DFT results

Calculations on cadmium telluride (CdTe) [No. 139] with DFT-PBE (remark: doubtful) yield a mean density of states in a window of roughly ±0.4 eV centred on EF of 0.375 states/eV per atom. Calculations on Mg4GeSiO8 [No. 156] with rigid-ion Morse (force field) yield an elastic modulus C44 of 59.36 GPa. In experiments on InSb (F-43m), the volume is 34.12 Å³/atom (diffraction). With DFT-PBEsol, we obtain for indium antimonide-I a mean atomic volume of 34.5 Å^3/atom. With DFT-PBE, we obtain for InAl4P5 [R3m] (-3% uniaxial strain along [0001]) a mean transverse strain ε_trans of 0.666 %. With PET-OMAD-S (machine-learned potential), we obtain for Ta3SiC4 [No. 215] an arithmetic mean of the Voigt and Reuss shear moduli of 69.99 GPa, a modulus of elasticity (Hill average) of 189.8 GPa, an elastic modulus C11 of 291.2 GPa, an elastic modulus C12 of 184.0 GPa and an elastic modulus C44 of 83.67 GPa. Calculations on Zn2CdTe3 [No. 119] with DFT-PBE yield a calculated Eg^dir of 0.822 eV. With DFT-PBE, we obtain for InAl2Ni [No. 10] (+2.4% biaxial strain in the (001) plane, other dimensions held) a mean NN distance of 2.655 Å, a shortest bond length from In to its first coordination sphere of 2.623 Å and a longest In bond length in the first coordination shell of 3.127 Å. Experiment gives GaAs (F-43m) a Young's modulus of 119 GPa (single crystal). Experiment gives GaAs (phase not stated) a shear modulus of 46.6 GPa (isotropic average). Calculations on 2H-gallium arsenide with CHGNet 0.3.0 (machine-learned potential) yield an arithmetic mean of the Voigt and Reuss shear moduli of 5.30 GPa, a modulus of elasticity (Hill average) of 14.87 GPa, an elastic modulus C11 of 41.18 GPa, an elastic modulus C12 of 12.57 GPa, an elastic modulus C13 of 18.87 GPa and an elastic modulus C33 of 53.26 GPa. With DFT-PBEsol, we obtain for AlCoTa [No. 65] a ΔHf of -0.19 eV atom⁻¹. With DFT-PBEsol, we obtain for NbHfO4 [No. 115] a density of 8.810 g/cm3, a mean NN distance of 2.048 Å, a lattice parameter a of 3.543 Å, a c-axis lattice parameter of 5.037 Å and a ⟨d⟩ from the Nb site to its 4 NNs of 2.038 Å. Calculations on Sr2TiCrO6 [P4/mmm] with PET-OMat-S (machine-learned potential) yield a mean atomic volume of 12.0 Å^3/atom. With hybrid DFT (HSE06), we obtain for a sheet of GeBiSbTe4 (+2% uniaxial strain in its plane, at right angles to a shortest lattice vector) (remark: doubtful) an EA of 5.08 eV. Calculations on SnCuO2 [No. 74] (on the lattice of CdSnO2) with DFT (LDA) yield a largest atomic spin magnetic moment of 0.000 Bohr magnetons. With DFT-PBEsol, we obtain for Sn2SbCl [No. 187] a ΔHf of -0.31 eV atom⁻¹. Calculations on Pt2Se3Te [No. 156] (-2.4% biaxial strain in the (0001) plane, other dimensions held) with vdW-DF-C09 yield a mean density of states in a window of roughly ±0.2 eV centred on EF of 0.550 states/eV per atom, an elastic strain energy of 13.40 meV per atom and a half-trace of the in-plane stress tensor (compression negative) of -4.250 GPa. With DFT-PBE, we obtain for SnZrCa2O6 [No. 123] a frequency of the lowest Γ-point optical mode (negative values denote imaginary frequencies) of -138.5 cm-1.